hexagonal WCs$_2$O$_3$ in P$\bar{6}$2c, No. 190 by PET-OMAD-S (machine-learned potential) → volume per atom 27.7 Å³ per atom
RuAl2 in I4/mmm, +1% uniaxial strain along [001] by SG4 → volume per atom 13.7 Å³ per atom
trigonal Mo$_2$STe$_3$ in P3m1, No. 156, ε$_{biax}$ = +3% in the (0001) plane by rev-vdW-DF2 → volume per atom 24.5 Å³ per atom
tetragonal MoTi$_3$C$_4$ in I4/mmm, No. 139 by r2SCAN meta-GGA → volume per atom 10.1 Å³ per atom
cubic xenon in Im$\bar{3}$m, No. 229, at a pressure of 3 GPa by PET-OMAD-S+D3(BJ) (machine-learned potential) → volume per atom 40.5 Å³ per atom
orthorhombic Cs$_4$Ge$_2$Cl$_4$IBr$_3$ in Amm2, No. 38 by DFT (PBEsol) → volume per atom 35.5 Å³ per atom
tetragonal La$_2$PAs in P4/mmm, No. 123 by HSE06 hybrid DFT → volume per atom 28.5 Å³ per atom
tetragonal FeRu$_2$V$_5$ in I4/mmm, No. 139 by r2SCAN meta-GGA → volume per atom 12.8 Å³ per atom
orthorhombic HRhS$_2$ in Pmn2$_1$, No. 31, ε$_{biax}$ = -0.8% in the (010) plane by r2SCAN+D3(BJ) → volume per atom 15.5 Å³ per atom
TiRu6Si5 in Cmmm by HSE06 hybrid DFT → volume per atom 12.5 Å³ per atom
Ba2PtO2F2 in I4/mmm, -1.2% biaxial strain in the (110) plane by MACE-MPA-0 (machine-learned potential) → volume per atom 17.8 Å³ per atom
monoclinic In$_5$Zn$_3$La$_2$ in C2, No. 5 by DFT (PBEsol) → volume per atom 23.5 Å³ per atom
Ga3Al2N3As2 in Cm by r2SCAN meta-GGA → volume per atom 14.9 Å³ per atom
In2Ga3P4Sb in Cm, +1.2% uniaxial strain along [010] by r2SCAN meta-GGA → volume per atom 24.0 Å³ per atom
InAs in Cmcm by r2SCAN meta-GGA → volume per atom 23.7 Å³ per atom [experimental value: InAs (F-43m): volume 27.79 Å³/atom (diffraction)]
tetragonal Al$_2$Ni$_4$IrRuC in P4/mmm, No. 123, ε_[110] = +2.4%, uniaxial by DFT (PBEsol) → volume per atom 11.6 Å³ per atom
trigonal NbTiC in P$\bar{3}$m1, No. 164, ordered, space group P$\bar{3}$m1, 25% unlike pairs by PET-OMat-S (machine-learned potential) → volume per atom 13.8 Å³ per atom
rhombohedral Ni$_3$IrTi$_4$ in R$\bar{3}$m, No. 166, ε$_{biax}$ = -0.8% in the (0001) plane by r2SCAN+rVV10 → volume per atom 13.5 Å³ per atom
Ca2Ag4Zn3Ga in P-4m2 by MACE-MPA-0 (machine-learned potential) → volume per atom 21.0 Å³ per atom
TeSe2 in P41212 by DFT-LDA → volume per atom 28.0 Å³ per atom
trigonal Ga$_8$P$_4$As$_3$Sb in P3m1, No. 156, ε_[11$\bar{2}$0] = +1%, uniaxial by DFT (PBEsol) → volume per atom 22.1 Å³ per atom
rhombohedral Ni$_3$Ru$_2$Co$_2$ in R3m, No. 160 by DFT (PBEsol) → volume per atom 11.5 Å³ per atom
orthorhombic Sn$_2$GaAu$_2$ in Cmc2$_1$, No. 36 by MACE-MPA-0 (machine-learned potential) → volume per atom 25.2 Å³ per atom
monoclinic Li$_2$C$_2$N$_2$SeS in Pm, No. 6 by PET-MAD-S 1.6 (machine-learned potential) → volume per atom 21.9 Å³ per atom
tetragonal WCu$_2$MgN$_4$ in I$\bar{4}$2m, No. 121, ε_[100] = -3%, uniaxial by r2SCAN meta-GGA → volume per atom 11.9 Å³ per atom
Ir3CuAl3 in R3m by SevenNet-0 (machine-learned potential) → volume per atom 14.6 Å³ per atom
V8CrMo in C2/m by r2SCAN meta-GGA → volume per atom 13.3 Å³ per atom
cubic Rh$_7$Au in Fm$\bar{3}$m, No. 225, ε_[110] = -1.2%, uniaxial by r2SCAN+rVV10 → volume per atom 13.9 Å³ per atom
orthorhombic CoMoTaTi in Imm2, No. 44 by DFT (PBEsol) → volume per atom 14.7 Å³ per atom
Ti2MoCu in Fm-3m by DFT (PBEsol) → volume per atom 14.5 Å³ per atom
monoclinic Bi$_2$Ba$_2$O$_5$ in P2$_1$/c, No. 14, ε_[010] = -0.75%, uniaxial by DFT (PBEsol) → volume per atom 18.4 Å³ per atom
trigonal MoHfS$_2$Te$_2$ in P3m1, No. 156 by r2SCAN+rVV10 → volume per atom 23.7 Å³ per atom